DFT results

According to r²SCAN, Cu2AlGaSeTe3 in Cm has an excess enthalpy over a mechanical mixture of Cm Cu2Ga2SeTe3 and Cm Cu2Al2SeTe3 of -1.577 meV/atom.
According to r2SCAN+SOC, P substituting for Te (site 5 of 6) in a sheet of Bi2SbGaTe6 (1 in 12) has a work function φ of 5.24 eV.
At the EAM (force field) level, Au5Ta in P4/mmm, No. 123 (remark: doubtful: it relaxed to a cell whose proportions differ from the given one's by over 8%) shows a lowest q = 0 optical phonon frequency ν_opt (minus sign if imaginary) of 31.99 cm⁻¹.
At the PBEsol level, Cu8Zn4Si4TeSe15 in P1 shows a calculated widest band gap in the vicinity of the Fermi level of 0.500 eV and a calculated energy separation between the highest filled and lowest empty states of 0.500 eV.
According to r²SCAN, Bi2CSc4 in I4/mmm, No. 139 has an electronic density of states near the Fermi level (within about 0.4 eV) of 0.723 states/eV per atom.
At the r²SCAN level, a (11-20)-oriented surface of CaF6GaLi in P312, No. 149 (5.1-Å-thick slab) shows a γ_surf of 0.76 J/m².
At the PBEsol level, a (010)-oriented surface of BRu in Immm, No. 71 (7.4-Å-thick slab) shows a work function φ of 5.51 eV.
According to PBEsol, a F dopant on an O site (FO) (site 2 of 4) in Ba2CoO7Si2 in C2/c, No. 15 (1/28 substitution) has a net spin magnetic moment per cell of 11 Bohr magnetons and a highest spin moment of any atom of 2.397 Bohr magnetons.
According to PBEsol, a neutral vacant Ga site (VGa) (next to 3 As and 1 P) in ordered GaP0.6As0.4 in Imm2, No. 44 (supercell size: 50 atoms) has a calculated widest band gap in the vicinity of the Fermi level of 0.856 eV and a calculated energy separation between the highest filled and lowest empty states of 0.000 eV. As measured, undoped GaP0.6As0.4 (alloy, F-43m) has a band gap of 2.1 eV (300 K).
At the HSE06 level, the (001) surface of Nb3Ga2C in P4132 (7.0 Å film) (remark: doubtful: it includes the strain energy of another functional's geometry) shows a γ_surf of 2.68 J/m².
According to r²SCAN, a (100)-oriented surface of BaI4 in P-1, No. 2 (23.0-Å-thick slab) has a CBM depth below vacuum of 4.45 eV.
At the r²SCAN level, a neutral vacant Ir site (VIr) (site 1 of 2) in CrIr2Rh in I-4m2, No. 119 (supercell size: 32 atoms) shows an electronic density of states near the Fermi level (within about 0.4 eV) of 0.950 states/eV per atom, a spin polarization around the Fermi energy of 15.95 % and a highest spin moment of any atom of 2.788 Bohr magnetons.